Simulation summary

According to PBEsol, tetragonal indium gallium phosphide (InGa2P3) (#119) (-2.4% biaxial strain in the (001) plane) has a cell volume per atom of 21.2 Å³ per atom. At the LDA level, Ni6Ge2Si (P-6) shows a cell volume per atom of 11.0 Å³ per atom. According to PET-MAD-S 1.6 (machine-learned potential), cubic barium gold silicide (BaAu3Si) (#221) has a cell volume per atom of 24.3 Å³ per atom. According to HSE06, AlB2-type tantalum diboride has a cell volume per atom of 9.1 Å³ per atom. Experiment gives it a volume of 8.98 Å³/atom (diffraction).